First-principles data

[derived from a Pourbaix diagram (r2SCAN, with tabulated energies of ions and oxides)] Ni4Sb3Te2 (R-3m): max. ΔG_pbx per Ni atom (pH 14, −0.2 to 0.2 V) = 0.30 eV
[derived from a Pourbaix diagram (r2SCAN, with tabulated energies of ions and oxides)] Ni3TlPbS2 (R-3m): max. ΔG_pbx per Ni atom (pH 14, −0.2 to 0.2 V) = 0.23 eV
[derived from a Pourbaix diagram (r2SCAN, with tabulated energies of ions and oxides)] Ni3Bi2S2 (C2/m): max. ΔG_pbx per Ni atom (pH 14, −0.2 to 0.2 V) = 0.24 eV
[derived from a Pourbaix diagram (r2SCAN, with tabulated energies of ions and oxides)] millerite (NiS): max. ΔG_pbx per Ni atom (pH 14, −0.2 to 0.2 V) = 0.51 eV